cubic Ag<sub>2</sub>Na (space group Fd-3m) by DFT-r2SCAN => V/N 20.7 A^3/atom [experiment: volume = 20.72 Å³/atom (diffraction)]
monoclinic NiCu<sub>8</sub>Sr<sub>7</sub>O<sub>16</sub> (space group Cm) by r2SCAN+U => V/N 12.9 A^3/atom
cubic CdRh<sub>15</sub>Y<sub>16</sub> (space group Fm-3m), (3 3 1) surface plane by DFT-r2SCAN => surface energy γ 1.40 J/m2
tetragonal Ti<sub>3</sub>ZrBa<sub>4</sub>O<sub>12</sub> (space group I4mm) by DFT-r2SCAN => formation energy from the elements -3.45 eV atom⁻¹
trigonal GaInSeS (space group P-3m1) by r2SCAN+rVV10 => V/N 25.5 A^3/atom
Sn (space group P6/mmm), (0001) surface by DFT-r2SCAN => surface energy γ 0.48 J/m2 [experiment: Sn (I41/amd): mean surface energy = 0.685 J/m² (solid-vapour, at the melting point)]
monoclinic FeLa<sub>3</sub>Br<sub>3</sub> (space group P2<sub>1</sub>/m) by r2SCAN+rVV10 => V/N 31.5 A^3/atom
1T-silicon ditelluride by optB86b-vdW => magnetic moment 0.00 μ_B/atom
La5Mo2O12 (space group C2/m) by DFT-r2SCAN => ρ 6.16 g/cm^3, energy relative to the most stable decomposition products -13 meV per atom, energy of cohesion 6.68 eV atom⁻¹
orthorhombic Bi<sub>2</sub>PbS<sub>4</sub> (space group Pnma) by r2SCAN+rVV10 => V/N 25.0 A^3/atom [experiment: volume = 25.03 Å³/atom (diffraction)]
Sr4Sn11IrO16 (space group P1) by DFT-HSE06 => calculated smallest valence-to-conduction band separation at the same k-point 1.90 eV
Hf6BeSb2 (space group P-62m) by r2SCAN+rVV10 => bulk modulus B 130 GPa
Sr2Zn3As2O2 (space group I4/mmm) by DFT-r2SCAN => V/N 17.6 A^3/atom
LaNiZn (space group P-62m), no spin by DFT-r2SCAN => ρ 7.38 g/cm^3, energy of cohesion 3.70 eV atom⁻¹, Fermi-level density of states 0.702 per eV per atom
monoclinic Sn<sub>2</sub>Be<sub>2</sub>AsP<sub>3</sub> (space group C2), phosphorus-site silicon (Si<sub>P</sub>) by the study of a defect (r2SCAN, along one configuration coordinate) => defect Huang-Rhys factor S 2.5, room-temperature spectral width of the acceptor emission 0.22 eV
tetragonal TaZr<sub>4</sub>Ge<sub>4</sub> (space group P4<sub>1</sub>), (1 1 0) surface plane by DFT-r2SCAN => r2SCAN-calculated hydrogen adsorption energy ΔE_H -1.41 eV, r²SCAN adsorption energy of OH -2.777 eV, difference in adsorption energy (H minus OH) at the r2SCAN level 1.37 eV
trigonal nickel hexachlorostannate (space group P-31c) by r2SCAN+U+rVV10 => V/N 23.9 A^3/atom
orthorhombic Zr<sub>3</sub>MgO (space group Cmcm) by DFT-PBEsol => ρ 5.78 g/cm^3, energy relative to the most stable decomposition products 83 meV per atom, Fermi-level density of states 0.57 per eV per atom
monoclinic Mo<sub>12</sub>InGd<sub>7</sub>O<sub>48</sub> (space group Cm) by DFT-r2SCAN => formation energy from the elements -2.60 eV atom⁻¹
hexagonal AlPt<sub>2</sub>Tb (space group P6<sub>3</sub>/mmc), neutral platinum vacancy (V<sub>Pt</sub>), under platinum-rich conditions by DFT-r2SCAN => formation enthalpy 2.20 eV
monoclinic strontium magnesium pyrophosphate (space group P2<sub>1</sub>/c) by DFT-r2SCAN => shear modulus of elasticity 43 GPa, modulus of elasticity 106 GPa
BaCdO2 (space group Pnma), start: r²SCAN by G₀W₀@r2SCAN => smallest direct quasiparticle gap from G0W0 on top of r2SCAN 2.58 eV, lowest direct bandgap relative to the fundamental bandgap (one-shot GW from r2SCAN) 0.10 eV
orthorhombic InTi<sub>4</sub>C<sub>2</sub> (space group Cmcm) by DFT-r2SCAN (remark: the magnetic order is undecided) => largest local moment 0.22 μ_B, saturation magnetic polarisation J<sub>s</sub> 0.00 T, unsigned degree of spin polarisation at E<sub>F</sub> 0.00 %, energy of the lowest non-ferromagnetic order relative to the ferromagnetic state -2 meV per magnetic atom
tetragonal SnCd<sub>2</sub>GeAs<sub>4</sub> (space group I-4) by r2SCAN+rVV10 => elongation ratio of the Wulff shape 1, ECS flatness 1.01, Wulff area fraction of the main facet family 32 %, weighted surface energy of the Wulff shape 0.731 J/m2, 5 nm particle formation energy -0.004 eV atom⁻¹, degree of sphericity of the equilibrium crystal habit 0.96